{"formula": "zabuyelite (Li2CO3)", "sg": "C2/c", "xc": "HSEsol", "a-axis lattice constant [Å]": 8.258, "cell length b [Å]": 4.939, "cell length c [Å]": 6.122, "unit cell parameter beta [°]": 114.27, "lab value": "a = 8.345, b = 4.975, c = 6.16 Å (4 K, neutron powder diffraction, on the paper's own axes)"}
{"formula": "anosovite-type N₅Ta₃", "xc": "BLYP", "a-axis lattice constant [Å]": 3.919, "cell length b [Å]": 10.416, "cell length c [Å]": 10.472, "lab value": "a = 3.893, b = 10.264, c = 10.264 Å (diffraction, on the paper's own axes)"}
{"formula": "BiGeRbS₄", "sg": "P2₁/c", "xc": "r²SCAN0", "a-axis lattice constant [Å]": 6.650, "cell length b [Å]": 6.962, "cell length c [Å]": 18.076, "unit cell parameter beta [°]": 108.30}
{"formula": "hcp Y", "sg": "P6₃/mmc", "xc": "vdW-DF2", "a-axis lattice constant [Å]": 3.683, "cell length c [Å]": 5.728, "lab value": "a = 3.67 Å (hexagonal)"}
{"formula": "geikielite (MgO₃Ti)", "xc": "HSEsol", "a-axis lattice constant [Å]": 5.012, "cell length c [Å]": 13.755, "lab value": "a = 5.054, c = 13.905 Å (geikielite, powder, 298 K, after cooling from 890 C, X-ray diffraction)"}
{"formula": "rock-salt IRb", "xc": "HSE06+D3", "a-axis lattice constant [Å]": 7.211, "lab value": "a = 7.347 Å (NaCl type, powder, 300 K, X-ray diffraction)"}
{"formula": "B33 HfPt", "sg": "Cmcm", "xc": "DFT-PBEsol", "a-axis lattice constant [Å]": 3.349, "cell length b [Å]": 10.235, "cell length c [Å]": 4.263}
{"formula": "rock-salt CeS", "xc": "optB86b-vdW", "a-axis lattice constant [Å]": 5.655, "lab value": "a = 5.78 Å (NaCl type)"}
{"formula": "olivine Mg₂O₄Si", "xc": "vdW-DF2", "a-axis lattice constant [Å]": 10.389, "cell length b [Å]": 6.083, "cell length c [Å]": 4.840, "lab value": "a = 10.198, b = 5.983, c = 4.753 Å (neutron powder diffraction, on the paper's own axes)"}
{"formula": "α-Bi₂O₅Se", "sg": "Aem2", "xc": "r²SCAN+rVV10", "a-axis lattice constant [Å]": 11.324, "cell length b [Å]": 16.244, "cell length c [Å]": 5.475, "lab value": "a = 11.425, b = 16.244, c = 5.487 Å (293 K, diffraction, on the paper's own axes)"}
{"formula": "alpha-F₂HK", "sg": "I4/mcm", "xc": "AM05", "a-axis lattice constant [Å]": 5.710, "cell length c [Å]": 6.883, "lab value": "a = 5.67, c = 6.81 Å (tetragonal)"}
{"formula": "LuNiC2", "sg": "Amm2", "xc": "PBE0", "a-axis lattice constant [Å]": 3.470, "cell length b [Å]": 4.445, "cell length c [Å]": 5.948, "lab value": "a = 3.451, b = 4.479, c = 5.986 Å (single crystal, 298 K, single-crystal XRD, on the paper's own axes)"}
{"formula": "Cs₂HgS₈Sn₃", "sg": "P2₁2₁2₁", "xc": "optB86b-vdW", "a-axis lattice constant [Å]": 7.676, "cell length b [Å]": 12.154, "cell length c [Å]": 18.028, "lab value": "a = 7.667, b = 12.341, c = 17.901 Å (293 K, diffraction, on the paper's own axes)"}
{"formula": "CsCl-type IrLu", "xc": "vdW-DF-cx", "a-axis lattice constant [Å]": 3.317, "lab value": "a = 3.33 Å (diffraction)"}
{"formula": "RbTbSe2", "sg": "R-3m", "xc": "r²SCAN+D4", "a-axis lattice constant [Å]": 4.221, "cell length c [Å]": 23.764, "lab value": "a = 4.22, c = 23.631 Å (153 K, X-ray diffraction)"}
{"formula": "Br₃Ga", "sg": "P2₁/c", "xc": "r²SCAN+D3", "a-axis lattice constant [Å]": 8.855, "cell length b [Å]": 5.599, "cell length c [Å]": 10.975, "unit cell parameter beta [°]": 107.81}